DFT results

Within WC, MoTa5N6 (space group P-6m2) (biaxially strained by +2.4% in the (0001) plane) is found to have a theoretical band gap of 0.00 eV.
HgK2O2 (space group I4/mmm) was studied in PBEsol, where its volume equals 20.6 Å³/atom. Measurements on HgK2O2 (I4/mmm) find a volume of 21.47 Å³/atom (diffraction).
A 2D sheet of Sb2Te3 (antimony telluride) was studied in LDA, where its lattice constant a equals 4.211 Å, its mean distance to the nearest neighbour equals 2.998 Å, its height between the outermost atoms equals 7.319 Å, its shortest distance from Te to its first shell of neighbours equals 2.967 Å and its longest distance from Te to its first shell of neighbours equals 3.123 Å.
Within MACE-MPA-0 (machine-learned potential), MgCl2 (magnesium chloride) (space group P42/mnm) is found to have a volume of 22.5 Å³/atom. Measurements on MgCl2 (P-3m1) find a volume of 22.68 Å³/atom (diffraction).
Within PBE, AgCrSeTe (space group R3m) (-1.5% biaxial strain in the (0001) plane) (remark: doubtful: it includes the strain energy of another functional's geometry) is found to have an energy relative to the unstrained cell of 10.57 meV/atom.
Within MACE-MPA-0 (machine-learned potential), Mg3Ge2O7 (space group Cmc21) (remark: without LO-TO splitting) is found to have a top optical phonon of 692 cm-1.
Sc2AlN3 (space group C2/m) was studied in PBE, where its mean electron mass equals 0.24 m_e.
NbMoCSi (space group R3m) was studied in PBEsol, where its energy of formation equals -0.31 eV/atom.
Within optB88-vdW, ordered Zr0.5Ti0.5Si (space group Pmn21) (biaxially strained by +1% in the (010) plane) is found to have a density of states within about 0.2 eV of the Fermi level of 0.306 states/eV per atom.
ordered Ga0.25In0.75Sb (space group Amm2) (uniaxial [010] strain of +3.6%, laterally clamped) was studied in PBEsol, where its energy relative to the unstrained cell equals 9.916 meV/atom and its uniaxial stress, positive in tension equals 2.609 GPa.
Within B3LYP, TiZrBa2O6 (space group P4/mmm) is found to have a theoretical smallest direct gap of 3.745 eV.
Within optB88-vdW, ZrHfSSe3 (space group P3m1) is found to have a theoretical smallest direct gap of 1.010 eV.
Within LAK, hcp magnesium (+2.25% axial strain in the [11-20] direction) (remark: doubtful) is found to have an energy relative to the unstrained cell of 0.051 meV/atom.
Within PBEsol, Co3Pt2Fe3 (space group P-4m2) (biaxially strained by +1% in the (001) plane) is found to have a net moment of 1.75 μB/atom.
Within rigid-ion Morse (force field), TiMg2GeO6 (space group R3) (biaxially strained by -1.6% in the (0001) plane) is found to have an energy relative to the unstrained cell of 7.322 meV/atom and a mean in-plane stress, positive in tension of -7.314 GPa.
MgAs2O6 (space group P42/mnm) was studied in MACE-MPA-0 (machine-learned potential), where its bulk modulus equals 175 GPa.
Within HSE06, GaIn7TeSe7 (space group P3m1) is found to have a theoretical band gap of 0.93 eV.
Within PBE, MnFe2Ni9 (space group P4/mmm) is found to have a density of states within about 0.4 eV of the Fermi level of 0.828 states/eV per atom, a spin polarisation near the Fermi level of -37.94 % and a largest spin moment on one atom of 3.234 μB.
Zn3Hg3SSe5 (space group P3m1) was studied in PET-OMAD-S (machine-learned potential) (remark: without LO-TO splitting), where its top optical phonon equals 308 cm-1.
A 2D sheet of C (carbon) was studied in RPBE, where its work function equals 4.22 eV.
FeNaSe2 (space group C2221) was studied in LDA, where its largest spin moment on one atom equals 2.744 μB.
W3MoS4Se4 (space group Pmm2) (at 0.5 GPa) was studied in GFN1-xTB (tight binding) (remark: doubtful: it relaxed to a cell whose proportions differ from the given one's by over 8%), where its volume equals 17.8 Å³/atom.
Within SevenNet-l3i5 (machine-learned potential), RuCo3GeSi3 (space group R3) is found to have an energy of formation of -0.51 eV/atom.
Within PBEsol, Hg2Cd3S2Te3 (space group Cm) (biaxially strained by +3% in the (001) plane) (remark: doubtful: it includes the strain energy of another functional's geometry) is found to have an energy relative to the unstrained cell of 0.517 meV/atom.
Within PBEsol, CaF2 (calcium fluoride) (space group P4/mmm) is found to have a lowest optical phonon at the zone centre (negative if imaginary) of 29.33 cm⁻¹, a mean electronic relative permittivity of 2.369, a long-wavelength refractive index (mean over directions) of 1.539 and a birefringence (extraordinary less ordinary index) of 0.055. Measurements on CaF2 (Fm-3m) find an electronic permittivity of 2.036 (extrapolated from visible refractive index, refractive index dispersion), a refractive index of 1.4 (at 4000 nm) and a size of the birefringence of 0.0025 (evaporated film, from columnar microstructure, optic axis normal to film).
Within PBE, Al2NP (space group P3m1) (biaxially strained by +2% in the (11-20) plane) (remark: without LO-TO splitting) is found to have a top optical phonon of 607 cm-1.
Within PET-OMat-S (machine-learned potential), Sr2FeNbO6 (strontium iron niobate) (space group P4/mmm) (remark: not the ground state) is found to have a volume of 13.2 Å³/atom.
SnGeSi (space group Imm2) (+0.8% biaxial strain in the (100) plane) was studied in PBE, where its theoretical band gap equals 0.00 eV.
A 2D sheet of WSSe (under an in-plane biaxial strain of +3%) was studied in WC (remark: without LO-TO splitting), where its top optical phonon equals 404 cm-1.
Co2FeCd (space group Fm-3m) was studied in SevenNet-0 (machine-learned potential), where its shear modulus (Hill average) equals 40.89 GPa, its Young's modulus (Hill average) equals 113.8 GPa, its elastic constant C11 equals 204.2 GPa, its elastic constant C12 equals 158.8 GPa, its elastic constant C44 equals 60.66 GPa and its Poisson's ratio (Hill average) equals 0.391.
Ti3HfGe4Si4 (space group C2) was studied in r²SCAN, where its theoretical band gap equals 0.00 eV.
Within MS2, zinc-blende cadmium sulfide (+2% axial strain in the [111] direction) is found to have a lowest optical phonon at the zone centre (negative if imaginary) of 227.9 cm⁻¹.